DFT (PBE) gives B20 cobalt monosilicide [P2₁3, #198] a volume of 10.9 Å³/atom. DFT (PBE) gives rhombohedral PbHfO₂F₂ [R3m, #160] a volume of 14.3 Å³/atom. r2SCAN meta-GGA predicts that NiTi austenite has a volume of 13.4 Å³/atom. In the lab, NiTi (P21/m) shows a volume of 13.68 Å³/atom (diffraction). PET-OMat-S (machine-learned potential) gives hexagonal lanthanum sesquioxide a volume of 16.6 Å³/atom. In experiments on La2O3 (Ia-3), the volume is 18.62 Å³/atom (diffraction).